DFT results

## CdSiN2 (I-42d), at 15 GPa
HSE06+BSE results
index of refraction at 589 nm (excitons included): 2.345

## 10H-SiC (No. 156), biaxially strained by -0.5% in the (10-10) plane
HSE06+BSE results
index of refraction at 589 nm (excitons included): 2.638
expt.: unstrained SiC (wurtzite, P63mc): refractive index = 2.654

## InGaAl2O6 (R-3), +1% uniaxial strain along [0001]
HSE06+BSE results
index of refraction at 589 nm (excitons included): 1.956

## γ-Ge<sub>3</sub>N<sub>4</sub>
HSE06+BSE results
index of refraction at 589 nm (excitons included): 2.556
expt.: refractive index = 2.4 (Brillouin scattering combined with laser ultrasonics)

## CsRbCl2 (P4/mmm)
HSE06+BSE results
index of refraction at 589 nm (excitons included): 1.814

## Al<sub>3</sub>P<sub>2</sub>As (No. 186), with the lattice vectors of Ga<sub>3</sub>P<sub>2</sub>As
HSE06+BSE results
index of refraction at 589 nm (excitons included): 3.144

## PbBiO<sub>2</sub>F (No. 11), uniaxial [001] strain of +1.5%
HSE06+BSE results
index of refraction at 589 nm (excitons included): 2.419

## CaCd<sub>3</sub>F<sub>8</sub> (No. 221)
HSE06+BSE results
index of refraction at 589 nm (excitons included): 1.657

## Ga<sub>3</sub>AlN<sub>4</sub> (No. 38), uniaxial [001] strain of +1.5%
HSE06+BSE results
index of refraction at 589 nm (excitons included): 2.396

## MgAl<sub>2</sub>O<sub>4</sub> (No. 63)
HSE06+BSE results
index of refraction at 589 nm (excitons included): 1.794
expt.: MgAl2O4 (spinel, Fd-3m): refractive index = 1.72 (visible light)

## monoclinic HfO2 (P21/c)
HSE06+BSE results
index of refraction at 589 nm (excitons included): 2.226
expt.: HfO2 (monoclinic, P21/c): refractive index = 1.89 (film, at 630 nm, sputtered 180 min, 780 nm thick, spectrophotometry)

## Ba<sub>2</sub>SrS<sub>3</sub> (No. 164)
HSE06+BSE results
index of refraction at 589 nm (excitons included): 2.425

## FrKI<sub>2</sub> (No. 166), (0001) biaxial strain, ε<sub>∥</sub> = +3%, ε<sub>⊥</sub> = 0
HSE06+BSE results
index of refraction at 589 nm (excitons included): 1.923

## MgTe (No. 164)
G0W0+BSE results
index of refraction at 589 nm (excitons included): 2.569

## MgLu<sub>2</sub>SiO<sub>6</sub> (No. 148)
HSE06+BSE results
index of refraction at 589 nm (excitons included): 2.057

## tetragonal SrHfO<sub>3</sub>, (100) biaxial strain, ε<sub>∥</sub> = +4.5%, ε<sub>⊥</sub> = 0
HSE06+BSE results
index of refraction at 589 nm (excitons included): 2.150

## GaAl<sub>2</sub>N<sub>3</sub> (No. 186)
HSE06+BSE results
index of refraction at 589 nm (excitons included): 2.268
expt.: GaAl2N3 (alloy, P63mc): refractive index = 2.211 (film, along c, prism coupling at 632.8 nm)

## Rb<sub>2</sub>Zn<sub>2</sub>OSe<sub>2</sub> (No. 12), uniaxial [100] strain of +2%
HSE06+BSE results
index of refraction at 589 nm (excitons included): 2.463

## MgSe (No. 136)
HSE06+BSE results
index of refraction at 589 nm (excitons included): 2.413
expt.: MgSe (phase not stated): refractive index = 2.44 (at 589 nm)

## beta-Y<sub>2</sub>Si<sub>2</sub>O<sub>7</sub>, biaxially strained by -2% in the (001) plane
HSE06+BSE results
index of refraction at 589 nm (excitons included): 1.846
expt.: unstrained Y2Si2O7 (phase not stated): refractive index = 1.744 (at 589 nm, greatest principal value)

## Cs<sub>2</sub>SrCaBr<sub>6</sub> (No. 225)
HSE06+BSE results
index of refraction at 589 nm (excitons included): 1.885

## zinc-blende AlP (F-43m), +3% biaxial strain in the (111) plane, other dimensions held
HSE06+BSE results
index of refraction at 589 nm (excitons included): 3.204
expt.: unstrained AlP (zincblende, F-43m): refractive index = 3 (298 K)

## CaMg2N2 (P-3m1), -1.5% uniaxial strain along [0001]
HSE06+BSE results
index of refraction at 589 nm (excitons included): 2.530

## C (No. 227), uniaxial [111] strain of +2.4%
HSE06+BSE results
index of refraction at 589 nm (excitons included): 2.517
expt.: unstrained C (diamond, Fd-3m): refractive index = 2.417 (average index)